Calculated properties

At the r²SCAN level, a sheet of TaSnS4 shows a N(E) within ~0.2 eV of EF of 0.406 states/eV per atom.
According to GGA-PBEsol, CoSi2 (space group I4/mmm) has an enthalpy of formation of -0.2 eV atom⁻¹. Experiment gives CoSi2 (Fm-3m) a formation enthalpy of -24.6 kcal/mol (298 K).
According to MACE-MPA-0 (machine-learned potential), trigonal TaSi3C4 (space group P3m1, trigonal) (remark: without LO-TO splitting) has a top zone-centre optical mode of 792 1/cm.
At the mBJ level, monoclinic CaMgZn4As4 (space group P2/m, monoclinic) shows an average electron effective mass of 0.31 m0.
According to GGA-PBE, anatase HfO2 (space group I41/amd) has a V/N of 14 Å³ per atom. Measurements on HfO2 (P21/c) find a volume of 11.53 Å³/atom (diffraction).
According to GGA-PBE, orthorhombic InSbSeTe2 (space group Imm2, orthorhombic) has a N(E) within ~0.2 eV of EF of 0.470 states/eV per atom.
At the GGA-PBEsol level, TiO2-II (space group Pbcn, orthorhombic) shows a V/N of 10 Å³ per atom. Measurements on TiO2 (P42/mnm) find a volume of 10.39 Å³/atom (diffraction).
At the DFT-LDA level, tetragonal CuSnO2 (space group P4mm, tetragonal) (ε_biax = -1.2% in the (001) plane) (remark: doubtful) shows a N(E) within ~0.2 eV of EF of 0.350 states/eV per atom.
According to WC, rhombohedral PbSi5N8 (space group R-3m, rhombohedral) (remark: doubtful: it includes the strain energy of another functional's geometry) has an enthalpy of formation of -0.5 eV atom⁻¹.
At the r²SCAN level, monoclinic ZrTiN2O (space group Cc, monoclinic) ((001) plane strained biaxially by -3%, remaining dimensions unchanged) shows an average electron effective mass of 1.06 m0.
According to GGA-PBEsol, hexagonal NbP (space group P-6m2, hexagonal) (using the WP cell parameters) has a min. optical phonon freq. at Γ (imag. as negative) of 419.3 1/cm.
According to PBE+U, orthorhombic RbCo2F5 (space group Imma, orthorhombic) has an enthalpy of formation of -2.5 eV atom⁻¹.
At the GGA-PBE level, cubic CrFeCoSi (space group F-43m, cubic) (at p = 10 GPa) shows a lattice constant a of 5.574 Å, a calculated density of 7.474 g/cm³, an avg. NN distance rNN of 2.414 Å, a shortest bond length from Si to its first coordination sphere of 2.414 Å, a maximum first-shell Si–neighbour separation r_max of 2.414 Å and a volume change of -4.327 %.
At the PET-OMat-S (machine-learned potential) level, In2PSb (space group R-3m) shows a V/N of 25 Å³ per atom.
According to PBE+D3(BJ), hexagonal MoReSe4 (space group P-6m2, hexagonal) (at p = 6 GPa) has a V/N of 18 Å³ per atom.
According to GGA-PBE, monoclinic YGaSc2Al2N6 (space group C2, monoclinic) has a lattice constant a of 5.387 Å, a unit cell dimension b of 9.559 Å, a lattice parameter c of 5.380 Å, a calculated density of 4.889 g/cm³, an avg. NN distance rNN of 2.098 Å and a β angle of the conventional unit cell of 108.6 degrees.
According to GGA-PBE, hexagonal TaWMoAs3 (space group P-6m2, hexagonal) has a N(E) within ~0.4 eV of EF of 0.468 states/eV per atom.
At the revPBE level, orthorhombic PdNiGeSi (space group Pmn21, orthorhombic) (ε_biax = -0.5% in the (100) plane) shows a N(E) within ~0.2 eV of EF of 0.333 states/eV per atom, a strain energy per atom of 0.240 meV per atom and an average in-plane normal stress (+ tensile, − compressive) of -0.480 GPa.
At the SCAN level, trigonal CsBiMo2O8 (space group P-3m1, trigonal) (using the CsInMo2O8 cell parameters) shows a theoretical smallest direct gap of 3.677 eV.
At the GGA-PBE level, monoclinic PbNiCl4 (space group C2/m, monoclinic) shows a magnetic moment per atom of 0.3 μB per atom.
At the PET-OMat-S (machine-learned potential) level, tetragonal TaRuCo2 (space group P4/mmm, tetragonal) (remark: without LO-TO splitting) shows a top zone-centre optical mode of 232 1/cm.
According to GGA-PBEsol, monoclinic PdIr3GeSi3 (space group Pm, monoclinic) has a mean distance between the iridium site and the 10 closest atoms of 2.655 Å.
According to r²SCAN, tetragonal RuNi3CuAl5 (space group P4mm, tetragonal) has a theoretical band gap of 0.0 eV.
At the GGA-PBEsol level, Ba2Pt5Pd5 (space group Cmmm) (-2.25% biaxial strain in the (001) plane) shows a lattice constant a of 5.301 Å, a unit cell dimension b of 9.242 Å, a lattice parameter c of 8.898 Å, a calculated density of 13.58 g/cm³, an avg. NN distance rNN of 2.738 Å and a lattice strain perpendicular to the (001) planes of 1.706 %.